Computed values

| Formula | Symmetry | Case | experimental value | Method | Remark | Result |
|---|---|---|---|---|---|---|
| tetragonal V$_2$CO$_2$ | I$\bar{4}$m2, No. 119 | 2D slab, 3-layer | - | PBE+D3(BJ) | - | mean distance to the nearest neighbour 1.818 Å; height between the outermost atoms 16.77 Å; mean spacing of the layers 6.290 Å |
| cesium silver indium chloride double perovskite | Fm$\bar{3}$m, No. 225 | - | - | DFT-PBE | doubtful | static permittivity 11.3 |
| AuInSe2 | R3m | sheet, 3 layers | - | PBE+D3(BJ) | - | mean distance to the nearest neighbour 2.581 Å; height between the outermost atoms 17.38 Å; mean spacing of the layers 6.835 Å |
| elpasolite-type Cs$_2$AgInF$_6$ | - | (1 1 0) face, d$_{slab}$ = 6.4 Å | - | DFT (LDA) | doubtful: it includes the strain energy of another functional's geometry | surface energy 0.43 J/m2 |
| monoclinic IrCoGeSi | P2$_1$, No. 4 | (0 0 1) face, d$_{slab}$ = 9.6 Å | - | DFT (r2SCAN) | - | work function 4.76 eV |
| orthorhombic PdAuSn$_8$ | C222, No. 21 | (1 0 0) face, d$_{slab}$ = 13.2 Å | - | DFT-PBEsol | - | calculated band gap 0.00 eV |
| SiSn | F-43m | (110) surface, 6.4 Å film, hydrogen-capped | - | DFT-PBE | - | calculated band gap 1.47 eV |
| rhombohedral Cu$_3$TaSeS$_3$ | R3m, No. 160 | - | - | DFT-PBE | - | density 5.171 g/cm³; mean distance to the nearest neighbour 2.349 Å; lattice constant a 7.996 Å; lattice constant c 9.513 Å; mean distance from S to its 4 nearest neighbours 2.355 Å; mean distance from Se to its 4 nearest neighbours 2.499 Å |
| Ga4N2PAs | P3m1 | neutral Ga-on-P antisite, 32-atom cell, from the pure elements | - | SevenNet-l3i5 (machine-learned potential) | - | defect formation energy 1.61 eV |
| magnesium sulphide | - | (001)-oriented slab, about 10 Å thick, with strontium in place of the outermost magnesium | - | DFT-PBEsol | doubtful | electron affinity 2.69 eV |
| tetragonal Ga$_4$AlAs$_5$ | I$\bar{4}$, No. 82 | (1 0 0) face, d$_{slab}$ = 18.0 Å | Al0.2Ga0.8As (alloy, F-43m): band gap 1.7 eV (film, host layers of quantum well solar cell) | DFT-PBEsol | - | calculated smallest direct gap 1.020 eV |
| Al$_3$Se$_2$S | - | 2D slab | - | SCAN | - | ionization energy 6.13 eV |
| layered hexagonal aluminum nitride | - | V$_\text{N}^{×}$, supercell of 32 atoms, under nitrogen-rich conditions | - | PW91 | doubtful: it includes the strain energy of another functional's geometry | defect formation energy 5.76 eV |
| rhodium metal | - | (1 1 0) face, d$_{slab}$ = 6.7 Å | - | MEAM (force field) | - | surface energy 2.92 J/m2 |
| monoclinic NbW$_2$CN$_2$ | C2, No. 5 | (1 0 0) face, d$_{slab}$ = 9.1 Å | - | DFT (r2SCAN) | - | work function 3.50 eV |
| trigonal HfSnS$_3$Se | P3m1, No. 156 | - | - | rVV10 | - | lattice constant a 3.735 Å; lattice constant c 11.98 Å |
| triclinic Sc$_8$AlInN$_{10}$ | P$\bar{1}$, No. 2 | - | - | DFT-PBE | - | hole mass (harmonic mean over directions) 0.470 m_e; energy of mixing from Sc4InN5 and Sc4AlN5 in the C2/m structure 6.906 meV/atom |
| monoclinic Mg$_5$Al$_2$ | C2/m, No. 12 | - | - | PET-MAD-S 1.6 (machine-learned potential) | - | elastic Debye temperature 425.2 K |
| Ge4Te3Se | R3m | - | - | DFT-PBEsol | - | shear modulus (Hill average) 31.56 GPa; Young's modulus (Hill average) 76.36 GPa; elastic constant C11 101.2 GPa; elastic constant C12 21.04 GPa; elastic constant C13 28.05 GPa; elastic constant C33 52.79 GPa |
| monoclinic zinc metasilicate | C2/m, No. 12 | (1 0 0) face, d$_{slab}$ = 11.8 Å | - | DFT-PBE | - | surface energy 1.58 J/m2 |
| tetragonal BaMgGe | P4/nmm, No. 129 | (1 0 0) face, d$_{slab}$ = 6.9 Å | - | DFT-PBEsol | - | mean distance to the nearest neighbour 2.938 Å; distance between the film's outermost nuclei 4.808 Å; shortest distance between two atoms 2.648 Å |
| monoclinic MgZnO$_2$ | C2/m, No. 12 | (0 1 0) face, d$_{slab}$ = 4.5 Å | MgZnO2 (alloy, P63mc): band gap 4.5 eV (film) | PW91 | - | calculated smallest direct gap 0.251 eV |
| brookite titania | Pbca, No. 61 | (0 1 0) face, d$_{slab}$ = 9.2 Å | TiO2 (phase not stated): ionisation energy 7.3 eV | WC | - | ionization energy 7.94 eV |
| Hf3Zr2TiN6 | C2/m | - | - | DFT-PBEsol | - | volume 11.2 Å³/atom |
| HfZrS4 | P-3m1 | neutral Hf interstitial, 24-atom cell, from the pure elements | - | DFT (LDA) | doubtful: it includes the strain energy of another functional's geometry | defect formation energy -2.45 eV |
| gallium(III) arsenide | - | Te$_\text{As}$, 1 of 16 replaced | - | DFT (LDA) | doubtful: it includes the strain energy of another functional's geometry | substitution energy 1.08 eV |
| monoclinic digallium triselenide | - | (0 1 0) face, d$_{slab}$ = 5.8 Å | bulk Ga2Se3 (β, Cc): band gap 1.98 eV (300 K, electrical) | DFT-PBEsol | - | calculated smallest direct gap 1.625 eV |
| trigonal Al$_3$PAs$_2$ | P3m1, No. 156 | (11$\bar{2}$0) face, d$_{slab}$ = 7.9 Å | - | PBE+D3 | - | calculated band gap 1.17 eV |
| tetragonal Ti$_5$CN$_4$ | I4/m, No. 87 | - | - | DFT-PBEsol | doubtful: it includes the strain energy of another functional's geometry | energy of formation -1.77 eV/atom |
| Ru2FeSi | Fm-3m | (110) surface, 8.3 Å film | - | DFT (r2SCAN) | doubtful: it includes the strain energy of another functional's geometry | surface energy 2.50 J/m2 |
| cadmium orthostannate | - | (010)-oriented slab, about 10 Å thick, with zinc in place of the outermost cadmium | - | PBEsol+U | - | ionization energy 6.78 eV |
| trigonal CdZnTe$_2$ | P3m1, No. 156 | (11$\bar{2}$0) face, d$_{slab}$ = 4.5 Å | - | GLLB-SC | - | calculated band gap 4.02 eV |